First-principles data

DFT (r2SCAN) run on Nb5AlAs2 [I4/mcm] finished: electronic DOS at the Fermi energy = 0.47 per eV per atom
DFT (r2SCAN) run on Ga1 Nb2 Pt1 [P2_1/m] finished: atomic volume = 16.3 Å³ per atom
DFT (r2SCAN) run on Ir2 Na3 O6 [R-3] finished: atomisation energy per atom including spin-orbit effects = 4.27 eV atom⁻¹
DFT (r2SCAN) run on hexagonal tungsten bronze-type AlF3 finished: incompressibility = 50 GPa; vs observed: AlF3 (R-3c): bulk modulus = 53.06 GPa (powder, 295 K, diamond-anvil X-ray diffraction)
r2SCAN shifted to the HSE06 gap+SOC run on Br8 Mg1 Pb1 Sn2 [P2/m] finished: calculated blueshift of the absorption onset from the bandgap = 0.05 eV, direct absorption onset at α = 10 μm⁻¹ = 3.06 eV, α_direct at λ = 589 nm = 0.00 per μm, limiting efficiency of a 0.5-micrometre-thick solar cell based on the direct absorption spectrum = 8.3 %
r2SCAN+rVV10 shifted to the HSE06 gap run on RbBeScTe3 [Cmcm] finished: refractive index extrapolated to infinite wavelength = 2.62, high-frequency relative permittivity = 6.87, optical constant n at 589 nm = 3.02, birefringence Δn at long wavelengths = 0.290, Δn(589 nm) = 0.494, direct absorption onset at α = 1 μm⁻¹ = 1.73 eV
DFT (r2SCAN) run on Cl1 Cu1 La1 Nb2 O7 [P4/mmm] finished: DOS effective mass m_d* of the conduction band = 5.0 m0, effective density of states at the conduction band edge at 300 K = 2.8e+20 per cm³, spacing of the two lowest conduction bands in the spin channel of the CBM = 0.38 eV, effective hole mass = 1.2 m0, m*_DOS,h = 3.2 m0, 300 K effective density of valence-band states N_V = 1.4e+20 per cm³
DFT (r2SCAN) run on SrMg3Si3 [Cmcm] finished: ⟨q_Bader⟩(Sr) = 1.35 e, ⟨q_Bader⟩(Mg) = 1.54 e, ⟨q_Bader⟩(Si) = -1.99 e
DFT (r2SCAN) run on As3 Cu1 Ge2 [Cc] finished: ΔH_f = -0.06 eV atom⁻¹
r2SCAN+rVV10 run on Sr4Bi2O [I4/mmm] finished: occupation n_6s per Bi atom = 1.8, band center ε_6s − E_VBM of occupied Bi states = -9.78 eV, occupation n_6p per Bi atom = 4.9, band center ε_6p − E_VBM of occupied Bi states = -1.22 eV, occupation n_2p per O atom = 5.4, band center ε_2p − E_VBM of occupied O states = -3.26 eV
hybrid DFT (HSE06) run on C12H18N2O2 [C2/c] finished: calculated smallest direct gap = 4.25 eV, calculated E_g^SOC = 4.21 eV
r2SCAN+rVV10 run on Fe1 K1 Nb1 Te3 [P2_1/m] finished: magnetic moment = 0.33 μ_B/atom
DFT (r2SCAN) run on N2 Si1 Sr1 [I-42d] finished: energy above the ground-state hull = 58 meV/atom, atomization energy per atom = 5.34 eV atom⁻¹, D_calc = 4.54 g/cm³
r2SCAN+rVV10 run on Ba4 Sn1 Te5 [I4] finished: ΔE(VB1–VB2) = 0.13 eV
DFT (r2SCAN) run on Al1 C2 Cu1 Ti4 [P-6m2] finished: unscreened Drude plasma energy = 3.39 eV, lowest bare plasma energy over all polarisations = 2.16 eV, energy of the lowest-lying plasmon = 15.98 eV, solar absorptance at zero transmittance = 48 %, fraction of daylight transmitted by a 10-nm-thick film = 30 %, width of the hyperbolic region = 0.00 eV
DFT (r2SCAN) run on Ca2 Cu1 In8 [P4/mmm] finished: interband contribution to ε_2 at 0.5 eV = 110, interband contribution to ε_2 at 0.75 eV = 83, interband contribution to ε_2 at 1 eV = 49, interband contribution to ε_2 at 1.25 eV = 44, interband contribution to ε_2 at 1.5 eV = 41, interband contribution to ε_2 at 2 eV = 18